GGA-PBEsol predicts that Sn3Si5Ge4 (No. 157) has a volume of 24.3 Å³ per atom.

MACE-MPA-0 (machine-learned potential) gives wurtzite CdTe a volume of 36.9 Å³ per atom. As measured, CdTe (F-43m) has a volume of 34.01 Å³/atom (diffraction).

r²SCAN predicts that ordered In0.75Ga0.25P (No. 8) has a volume of 24.3 Å³ per atom.

GGA-PBEsol predicts that In2Ga3As2N3 (C2) has a volume of 16.8 Å³ per atom.